DFT results

compound & symmetry & case & observed & method & computed VBM–CBM gap [eV] \\
\hline
PdAuAl$_{4}$ & - & slab cut parallel to the (101) plane, ~14 Å thick ({111} of the parent cubic lattice) & - & hybrid DFT (HSE06) & 0.00 \\
Ru$_{2}$Co$_{3}$Ni & P3m1 & - & - & HSEsol & 0.00 \\
(010)-oriented Ti$_{5}$Nb surface & Amm2 & 8.2 Å thick layer & - & hybrid DFT (HSE06) & 0.00 \\
(001)-oriented TiTa$_{5}$W$_{6}$ surface & Immm & 13.6 Å thick layer & - & vdW-DF2 & 0.00 \\
(100)-oriented Fe$_{2}$Pd$_{8}$Al surface & C2/m & 19.8 Å thick layer & - & hybrid DFT (HSE06) & 0.00 \\
InAl$_{3}$N$_{2}$As$_{2}$ & P3m1 & - & - & HSE12s & 0.00 \\
ZrPd2Ag & P4/mmm & (110) surface, 7.3 Å film & - & DFT (r2SCAN) & 0.00 \\
In3AlSb4 & P3m1 & (11-20) surface, 6.8 Å film & - & DFT (PBEsol) & 0.58 \\
(11$\bar{2}$0)-oriented K$_{2}$PbSnAs$_{2}$ surface & P3m1 & 10.5 Å thick layer & - & TM & 0.49 \\
cubic antiperovskite Na$_{3}$TeH & - & - & - & r²SCANh & 3.91 \\
Hf$_{2}$Au$_{3}$Cu & - & slab cut parallel to the (110) plane, thickness ~7 Å, Pd replacing the outermost Au atoms & - & DFT (r2SCAN) & 0.00 \\
Sr2YTaO6 & I4/m & - & Sr2YTaO6 (P21/c): band gap 4.7 eV (powder, diffuse reflectance) & DFT-LDA & 3.81 \\
TiAg$_{2}$ & P6/mmm & - & - & hybrid DFT (HSE06) & 0.00 \\
SrLa2P & R3m & (11-20) surface, 6.1 Å film & - & hybrid DFT (HSE06) & 0.00 \\
(110)-oriented SrZrPd$_{2}$ surface & P4/mmm & 9.6 Å thick layer & - & hybrid DFT (HSE06) & 0.00 \\
(11$\bar{2}$0)-oriented RbBiF$_{6}$ surface & R$\bar{3}$ & 15.7 Å thick layer & - & HISS & 6.25 \\